| crystal | space group | theory | result | observed |
|---|---|---|---|---|
| AlRhO3 | R3c | DFT-HSE06 | calculated direct gap Eg^dir 3.72 eV | - |
| LiH | Fm-3m | DFT-HSE06 | calculated direct gap Eg^dir 3.97 eV | - |
| ScGa3O6 | R3 | DFT-HSE06 | calculated direct gap Eg^dir 5.27 eV; calculated SOC-corrected band gap 5.12 eV | - |
| RbTeO3 | I4mm | DFT-HSE06 | calculated direct gap Eg^dir 2.58 eV | - |
| Hf2ZrN4 | Fd-3m | r²SCANh | calculated direct gap Eg^dir 1.98 eV; volumetric mass density 9.00 g/cm³; decomposition energy (negative if stable) 16 meV per atom | - |
| Zn2Be3Si5N10 | Pna2_1 | DFT-HSE06 | calculated direct gap Eg^dir 6.57 eV; volumetric mass density 4.02 g/cm³; decomposition energy (negative if stable) 26 meV per atom | - |
| Be2Si5N8 | Pmn2_1 | DFT-HSE06 | calculated direct gap Eg^dir 6.10 eV | - |
| YSiS3 | R-3 | DFT-HSE06 | calculated direct gap Eg^dir 2.33 eV; calculated SOC-corrected band gap 2.27 eV | - |
| ordered Zr0.5Ti0.5S3 | Pm | DFT-HSE06 | calculated direct gap Eg^dir 1.49 eV | - |
| Mg2Ga2(CN2)5 | P-1 | r²SCANh | calculated direct gap Eg^dir 3.40 eV; calculated SOC-corrected band gap 3.11 eV; volumetric mass density 3.06 g/cm³; decomposition energy (negative if stable) 138 meV per atom | - |
| ZnAs2 | P4_12_12 | DFT-HSE06 | calculated direct gap Eg^dir 1.84 eV | ZnAs2 (P21/c): band gap 0.9 eV (298 K) |
| KTlGa2Te3 | P2/m | r²SCAN+rVV10 | calculated direct gap Eg^dir 0.67 eV | - |
| TiRuTe | F-43m | DFT-HSE06 | calculated direct gap Eg^dir 1.96 eV | - |
| GeWO4 | C2/m | DFT-HSE06 | calculated direct gap Eg^dir 1.59 eV | - |
| Bi4O4TeS | P2/m | DFT-HSE06 | calculated direct gap Eg^dir 1.34 eV; volumetric mass density 9.23 g/cm³ | - |
| Rb24Th12Se37 | P1 | DFT-HSE06 | calculated direct gap Eg^dir 2.99 eV; calculated SOC-corrected band gap 2.92 eV | - |
| SiO2 | Cc | DFT-HSE06 | calculated direct gap Eg^dir 7.56 eV | SiO2 (P42/mnm): optical gap 8.75 eV (single crystal, 290 K, optical absorption threshold) |
| ordered Cs0.75K0.25Se | Immm | DFT-HSE06 | calculated direct gap Eg^dir 1.90 eV | - |
| Mg3HgSe4 | P-43m | DFT-HSE06 | calculated direct gap Eg^dir 2.30 eV | - |
| ordered Mg0.25Zn0.75O | R3m | DFT-r2SCAN | calculated direct gap Eg^dir 1.56 eV | Mg0.25Zn0.75O (alloy, wurtzite, P63mc): band gap 3.8 eV (film, 300 K, optical absorption) |
| Ba2CdAs2 | Pm | DFT-HSE06 | calculated direct gap Eg^dir 0.71 eV | - |
| LiAlTiSe4 | P2/m | DFT-r2SCAN | calculated direct gap Eg^dir 0.32 eV | - |
| MgAl2As2S | Cmc2_1 | DFT-HSE06 | calculated direct gap Eg^dir 3.23 eV; volumetric mass density 3.14 g/cm³ | - |
| CaGaTiN3 | Cc | DFT-HSE06 | calculated direct gap Eg^dir 4.15 eV; calculated SOC-corrected band gap 4.04 eV; volumetric mass density 4.11 g/cm³; decomposition energy (negative if stable) 51 meV per atom | - |
| NaInGeSe4 | I-4 | r²SCAN+rVV10 | calculated direct gap Eg^dir 2.21 eV | - |
| RbKPdP2 | Cmcm | r²SCAN+rVV10 | calculated direct gap Eg^dir 1.29 eV | - |
| NiWSe2Cl2 | P3m1 | DFT-HSE06 | calculated direct gap Eg^dir 1.81 eV | - |
| CaTi2O5 | Pbam | r²SCANh | calculated direct gap Eg^dir 4.07 eV; volumetric mass density 3.82 g/cm³; decomposition energy (negative if stable) -6 meV per atom | - |
| LiScSn | F-43m | DFT-HSE06 | calculated direct gap Eg^dir 1.38 eV; volumetric mass density 3.76 g/cm³; decomposition energy (negative if stable) 212 meV per atom | - |
| Al6Sb4O15 | P3 | DFT-HSE06 | calculated direct gap Eg^dir 5.00 eV | - |
| Rh2WO6 | P4_2/mnm | r²SCANh | calculated direct gap Eg^dir 0.99 eV; volumetric mass density 8.38 g/cm³; decomposition energy (negative if stable) -10 meV per atom | - |
| RuAsSe | Pc | DFT-HSE06 | calculated direct gap Eg^dir 1.85 eV | - |